monoclinic Cu2CdGeSe3Te (Cm), under uniaxial strain of +1% in the [010] direction by r²SCAN -> lowest zone-center optical phonon frequency (negative if imaginary) 45.37 1/cm
monoclinic Y2CuAl3 (Cm) by rVV10 -> calculated energy gap 0.0 eV
HfTa5N6 (P-6m2), on the lattice of HfZr5N6 by HISS -> DOS within ~0.4 eV of EF 0.192 states/eV per atom
tetragonal GeSe2 (I-42d), in the unit cell of GeS2 by r²SCAN0 -> calculated minimum direct energy gap 2.719 eV [expt.: unstrained GeSe2 (P21/c): band gap 2.74 eV (at an unstated temperature)]